KC8 (Fddd): theory against experiment

Band gap
- calculated, rVV10: 0.00 eV
- calculated, RPBE: 0.00 eV
- calculated, r2SCAN+rVV10: 0.00 eV
- calculated, DFT-PBE: 0.00 eV
- calculated, DFT-r2SCAN: 0.00 eV
- experiment: 0 eV (a metal, no gap)

Formation energy
- calculated, DFT-r2SCAN: -0.052 eV/atom
- calculated, RPBE: -0.127 eV/atom
- calculated, DFT-PBE: -0.147 eV/atom
- calculated, PET-OMAD-S (machine-learned potential): -0.07 eV/atom
- calculated, r2SCAN+rVV10: -0.045 eV/atom
- experiment: -32.1 kJ/mol, or -0.037 eV/atom (formation enthalpy)

Plasma energy
- calculated, DFT-r2SCAN: 4.18 eV
- experiment: 5.8 eV (unscreened, graphite intercalation compound, EELS)

Superconducting temperature
- calculated, r2SCAN, by Allen and Dynes formula: 2.5 K
- calculated, r2SCAN, by McMillan's formula: 2.5 K
- calculated, DFT-r2SCAN: 1.5 K
- experiment: 0.145 K
- experiment: 0.14 K
- experiment: 0.134 K
- experiment: 0.136 K